Crystal	Space group	Case	experimental value	Theory	Remark	Result
Si6C	R3m	-0.75% [11-20] uniaxial strain	-	PET-OMat-S (machine-learned potential)	-	energy difference ΔE with respect to the unstrained lattice 0.492 meV atom⁻¹; σ (uniaxial, tension positive) -1.140 GPa
Sr2HfTiO6	P4/mmm	under biaxial strain of +1.5% in the (001) plane	-	DFT-PBEsol	-	out-of-plane strain ε⊥ for the (001) orientation -0.702 %
Ti4VCN4	Immm	under biaxial strain of -1% in the (001) plane	-	PET-OMAD-S (machine-learned potential)	-	cell volume per atom 9.1 Å³/atom
ZrBeSi	P63/mmc	under biaxial strain of -2% in the (11-20) plane	-	DFT (LDA)	-	average in-plane stress (tensile positive) -7.578 GPa
ordered In0.6Ga0.4P	R3m	-	-	GFN1-xTB (tight binding)	without LO-TO splitting	ω_max(Γ) 368 1/cm
GaTe	-	2D sheet	-	DFT-r2SCAN	doubtful: it includes the strain energy of another functional's geometry	ΔEf -0.43 eV per atom
TaRu2N3	P-6m2	-	-	rSCAN	-	average DOS within approximately ±0.2 eV of the Fermi level 0.962 states/eV per atom
γ-Nb5Si3	-	under biaxial strain of -3% in the (11-20) plane	unstrained Nb5Si3 (I4/mcm): volume 15.91 Å³/atom (diffraction)	DFT-r2SCAN	-	cell volume per atom 15.6 Å³/atom
Cs2Mg3N2Se	P6/mmm	-	-	DFT-PBE	doubtful: the gap is so narrow that the bands may be inverted	average electron effective mass 0.15 m0
Pd2HgNiO4	C2/m	-	-	WC	-	average DOS within approximately ±0.2 eV of the Fermi level 0.414 states/eV per atom
Sr2PbTiO6	P4/mmm	-	-	SCAN	-	calculated band gap 0.54 eV
WTi2VO8	C222	-	-	DFT-PBEsol	-	d_max from V to its first coordination shell 2.006 Å
Ba3In2O6	I4/mmm	-2.4% uniaxial strain along [001]	-	SCAN	-	calculated smallest valence-to-conduction band gap at the same k-point 1.770 eV
In2AgF3	P-3m1	-	-	DFT-PBEsol	-	density ρ 6.372 g/cm3; mean distance to the closest neighbouring atom 2.579 Å; lattice parameter a 3.959 Å; lattice parameter c 7.573 Å; avg. NN distance at the In site (6 neighbors) 2.679 Å
LiInTaP3	Ama2	-	-	PET-MAD-S 1.6 (machine-learned potential)	doubtful: it relaxed to a cell whose proportions differ from the given one's by over 8%	frequency of the lowest Γ-point optical mode (negative values denote imaginary frequencies) 43.34 1/cm
TiWO5	Amm2	under biaxial strain of -1.2% in the (010) plane	-	DFT-PBE	-	lattice parameter a 3.742 Å; lattice parameter b 3.849 Å; lattice parameter c 12.69 Å; density ρ 5.664 g/cm3; mean distance to the closest neighbouring atom 1.887 Å; d_min(W–first shell) 1.825 Å
K2VPO6	Fm-3m	9 GPa	-	DFT-PBE	-	lattice parameter a 7.305 Å; density ρ 4.363 g/cm3; mean distance to the closest neighbouring atom 1.924 Å; avg. NN distance at the P site (6 neighbors) 1.736 Å
GeS2	P42/nmc	-	GeS2 (amorphous): optical gap 3.07 eV	GW (G0W0 from PBE)	-	calculated band gap 2.20 eV
Mg3Zn2CdS3Se3	P31m	-	-	RPBE	-	average electron effective mass 0.17 m0
SnTiS4	P-4m2	-	-	DFT-PBEsol	-	ΔEf -0.64 eV per atom
β-Mg3As2	-	-	-	DFT-PBEsol	doubtful	average electron effective mass 0.32 m0
beta-SnS	-	-	SnS (Pnma): formation enthalpy -100 kJ/mol (298 K)	rev-vdW-DF2	-	ΔEf -0.59 eV per atom
marcasite-type RuSb2	-	-	-	vdW-DF-C09	without LO-TO splitting	ω_max(Γ) 247 1/cm
LiAuCo2O4	C2/m	-	-	RPBE	doubtful	hole conductivity effective mass (directional harmonic mean) 1.080 m0